How well do first-principles methods describe YbPt2Si (Pnma)?

Volume
- experiment: 16.80 Å³/atom (298 K, diffraction)
- calculated, r²SCAN: 17.24 Å³/atom